Computed values

compound	space group	case	method	remark	result	experiment
cubic CdTe	-	-	r2SCAN meta-GGA	-	G_Hill 14.43 GPa; Hill Young's modulus E_H 38.74 GPa; elastic stiffness coefficient c11 52.45 GPa; elastic stiffness coefficient c12 35.23 GPa; elastic stiffness coefficient c44 20.40 GPa	shear modulus 14.2 GPa, Young's modulus 37 GPa (zincblende), C11 53.8 GPa (293 K), C12 36.81 GPa (zincblende, 298 K), C44 19.9 GPa (cubic, single crystal)
CuVTeSe	Pmm2, no. 25	-	WC	-	density of states within about 0.2 eV of the Fermi energy 0.448 states/eV per atom; mean Fermi velocity ⟨v_F⟩ 2.506 10⁵ m/s; spin polarization around the Fermi energy 99.95 %; highest spin moment of any atom 1.849 μB	-
FeNi3B4	Pm, no. 6	-	r2SCAN meta-GGA	doubtful: it includes the strain energy of another functional's geometry	formation energy per atom -0.25 eV per atom	-
CGeSi4	Imm2	-	DFT (PBEsol)	-	V/N 16.7 Å³/atom	-
HfSn3S8	C2/m, no. 12	-	PBE+D3(BJ)	-	formation energy per atom -0.79 eV per atom	-
tetrarooseveltite (BiAsO4)	-	-	r2SCAN meta-GGA	doubtful: it includes the strain energy of another functional's geometry	formation energy per atom -1.47 eV per atom	BiAsO4 (phase not stated): formation enthalpy -795.21 kJ/mol (298.15 K)
Au2ZnGeS4	I-42m, no. 121	-	PET-MAD-S 1.6 (machine-learned potential)	without LO-TO splitting	highest Γ-point phonon frequency 334 1/cm	-
BN	P-6m2, no. 187	at 2 GPa	rVV10	-	cell parameter a 2.512 Å; unit-cell edge length c 6.349 Å; theoretical density 2.376 g cm⁻³; average nearest-neighbour interatomic distance 1.450 Å; shortest B nearest-neighbour distance 1.450 Å; longest B–X distance (X = first-shell neighbor) 1.450 Å	BN (cubic, F-43m) at ambient pressure: density 3.48 g/cm³ (theoretical full density); BN (α-BN, graphite type, P-6m2) at ambient pressure: a = 2.504, c = 6.674 Å
TaRu3	Pm-3m, no. 221	+1% uniaxial strain along [110]	vdW-DF-C09	doubtful: the k-mesh, or the interpolation on it, may be too coarse	strain energy per atom 1.727 meV per atom; uniaxial stress (tension positive) 3.732 GPa	-
inverse perovskite Ba3PbO	Pm-3m, no. 221	-	revPBE	doubtful	G_Hill 23.33 GPa; Hill Young's modulus E_H 56.26 GPa; elastic stiffness coefficient c11 58.25 GPa; elastic stiffness coefficient c12 18.66 GPa; elastic stiffness coefficient c44 26.04 GPa; Poisson's ratio (Hill) 0.206	-
ordered WS1.5Se0.5	-	freestanding sheet	DFT (PBE)	doubtful	ionization potential (IP) 5.29 eV	-
Ga3ScO6	R-3, no. 148	-	MACE-MPA-0+D3(BJ) (machine-learned potential)	-	bulk modulus B 195 GPa	-
Al3B5N8	P3m1	-	SevenNet-l3i5 (machine-learned potential)	doubtful: it includes the strain energy of another functional's geometry	formation energy per atom -0.59 eV per atom	-
ScRh3C	Pm-3m, no. 221	on the lattice of ErRh3C	DFT (PBEsol)	-	lowest zone-center optical phonon frequency (negative if imaginary) 123.6 1/cm	-
YLuO3	P3m1	+2% biaxial strain in the (11-20) plane, other dimensions held	DFT (PBE)	-	mean biaxial stress (tension positive) 5.667 GPa	-
cristobalite-type BAsO4	I-4, no. 82	-1.5% biaxial strain in the (001) plane	PET-OMat-S (machine-learned potential)	-	V/N 11.8 Å³/atom	unstrained BAsO4 (I-4): volume 11.26 Å³/atom (diffraction)
ScN	P6_3/mmc, no. 194	started as NiAs type	DFT (PBEsol)	-	V/N 11.5 Å³/atom	ScN (Fm-3m): volume 11.39 Å³/atom (diffraction)
SmNi2Si	Pnma, no. 62	-	DFT (PBE)	-	formation energy per atom -0.67 eV per atom	-
ZrNi3	Pm-3m	-	DFT (PBEsol)	without LO-TO splitting	highest Γ-point phonon frequency 251 1/cm	-
ordered Sn0.5Si0.5Pb2	P3m1, no. 156	-	DFT (PBEsol)	-	density of states within about 0.4 eV of the Fermi energy 0.283 states/eV per atom	-
hexagonal Laves phase TaCr2	-	-	DFT (PBEsol)	-	lowest zone-center optical phonon frequency (negative if imaginary) 86.11 1/cm	-
WRu3	R-3m, no. 166	-	DFT (PBE)	-	V/N 14.6 Å³/atom	-
MoReS4	C2/m, no. 12	-	DFT-LDA	-	density of states within about 0.4 eV of the Fermi energy 0.427 states/eV per atom	-
ordered CrS0.5Se0.5	P4mm, no. 99	on the lattice of Fe2SSe	DFT-LDA	-	theoretical band-gap energy 0.00 eV	-